DFT results

When spinel MgSc₂S₄ is calculated with ensemble Monte Carlo (on r2SCAN's valleys corrected by HSE06), the electron drift velocity at 100 kV/cm is 0.56 10⁷ cm/s. We ran r2SCAN+U on BaCrP₂O₇ (space group P-1) and found that its atomic volume is 13.2 Å³/atom. In the lab, it shows a volume of 13.11 Å³/atom (diffraction). When the SiS (110) surface (space group Pnma) is calculated with r2SCAN+D4, the surface energy σ is 0.26 J/m^2. When Mg₂ScSbO₆ (space group R3) is calculated with r²SCAN, the max. principal κL (300 K, BTE, r2SCAN) is 12.10 W/(m K). When Zr₂MoIn (space group Fm-3m) is calculated with r²SCAN, the magnetic moment is 0.00 μB per atom. We ran r²SCAN on the (111) surface of Ti4ON (space group P2/m) and found that its surface energy σ is 2.20 J/m^2. When ceria (CeO₂) is calculated with r2SCAN+U, the heat of formation is -3.82 eV per atom. Experimentally, it has a formation enthalpy of -1088.7 kJ/mol (cerianite, 298.15 K). When Mg₂SnGeP₄ (space group I-4) is calculated with r2SCAN+rVV10, the crystal density is 3.24 g/cm^3, the energy above the convex hull of competing phases is 11 meV/atom and the energy of cohesion is 3.56 eV per atom.